Computed values

Q: What does PW91 give for a (010)-oriented surface of orthorhombic BaSbBr [Fdd2] (10.2 Å slab)?
A: The E_vac − E_VBM is 3.47 eV.

Q: What does PBE+D3 give for a thin (001)-oriented layer of cesium iodide CsI (film thickness ~12 Å)?
A: The E_vac − E_VBM is 5.41 eV.

Q: What does HSE06@PBE give for a (110)-oriented surface of tetragonal lithium indium oxide LiInO2 [I41/amd] (7.7 Å slab)?
A: The E_vac − E_VBM is 6.41 eV.

Q: What does DFT-PBEsol give for a 2D sheet of trigonal ZrAsBr [P3m1] (thickness of 3 layers) (remark: doubtful)?
A: The E_vac − E_VBM is 6.04 eV.

Q: What does DFT-PBEsol give for a (11-20)-oriented surface of trigonal CdGeN2 [P3m1] (4.9 Å slab)?
A: The E_vac − E_VBM is 5.34 eV.

Task: estimate the DFT-PBEsol result for the (010) surface of BaSeS [Cc] (7.2 Å film).
Answer: E_vac − E_VBM 3.73 eV

Task: estimate the PBE+D3(BJ) result for a sheet of InGaSe2 [Pm] (2 layers).
Answer: E_vac − E_VBM 5.58 eV

Q: What does HSE06@PBE give for a (110)-oriented surface of tetragonal GeSe2 [I-42d] (6.4 Å slab)?
A: The E_vac − E_VBM is 6.30 eV.

Task: estimate the DFT-PBE result for a neutral In-on-Bi antisite in a sheet of BiInSe3 (35-atom cell) (remark: doubtful).
Answer: E_vac − E_VBM 5.77 eV

Task: estimate the HSE06@PBE result for a (010)-oriented surface of monoclinic ordered In0.5Al0.5P [Cm] (8.0 Å slab).
Answer: E_vac − E_VBM 5.96 eV

Q: What does DFT-PBE give for a (100)-oriented surface of orthorhombic ordered Ga0.5Al0.5As [Pmn21] (6.1 Å slab)?
A: The E_vac − E_VBM is 5.36 eV.

Q: What does revPBE+D3(BJ) give for a (11-20)-oriented surface of rhombohedral ordered Mg0.5Cd0.5Se [R3m] (6.4 Å slab)?
A: The E_vac − E_VBM is 5.75 eV.

Task: estimate the HSE06@PBE result for a (10-10)-oriented surface of wurtzite CdS [P63mc] (7.1 Å slab).
Answer: E_vac − E_VBM 6.56 eV
Measurements on CdS (P63mc) find an ionisation energy of 7.26 eV (photoemission).

Task: estimate the DFT (r2SCAN) result for the (11-20) surface of Al2AsSb [R3m] (10.5 Å film).
Answer: E_vac − E_VBM 5.21 eV

Task: estimate the DFT-PBE result for a (11-20)-oriented surface of α-GeTe (12.5 Å slab).
Answer: E_vac − E_VBM 4.55 eV

Q: What does DFT-PBE give for a (110)-oriented surface of indium antimonide InSb (11.7 Å slab)?
A: The E_vac − E_VBM is 4.53 eV.
In the lab, it shows an ionisation energy of 4.77 eV (single crystal, (110) face, 300 K, p-type, 5e14 cm-3, photoelectric emission).

Task: estimate the PBE+D3(BJ) result for a sheet of BiSbSe2Te [R3m] (3 layers).
Answer: E_vac − E_VBM 5.25 eV

Task: estimate the DFT-PBE result for a (0001)-oriented surface of alpha-quartz SiO2 [P3121] (5.5 Å slab).
Answer: E_vac − E_VBM 7.97 eV
When SiO2 (amorphous) is measured, the ionisation energy is 9.4 eV.

Q: What does hybrid DFT (HSE06) give for the point defect P_S (3-fold site) in a sheet of bismuth sulfide Bi2S3 (with 8.33% phosphorus) (remark: doubtful)?
A: The E_vac − E_VBM is 6.58 eV.

Task: estimate the DFT-PBEsol result for a (100)-oriented surface of tetragonal potassium lithium zinc sulfide KLiZnS2 [I-4m2] (3.9 Å slab).
Answer: E_vac − E_VBM 4.79 eV

Q: What does DFT-PBE give for a 2D sheet of monoclinic Bi2ScSbTe6 [Cm] (thickness of 2 layers) (remark: doubtful)?
A: The E_vac − E_VBM is 4.51 eV.

Task: estimate the DFT-PBE result for a (10-10)-oriented surface of wurtzite SiC (8.0 Å layer with hydrogen surface passivation).
Answer: E_vac − E_VBM 5.01 eV

Task: estimate the DFT-PBEsol result for a (010)-oriented surface of monoclinic Cd4BeSe2Te3 [Cm] (8.7 Å slab).
Answer: E_vac − E_VBM 5.51 eV

Q: What does DFT-PBE give for a (100)-oriented surface of orthorhombic BiNaSSe [Pmn21] (6.3 Å slab)?
A: The E_vac − E_VBM is 4.48 eV.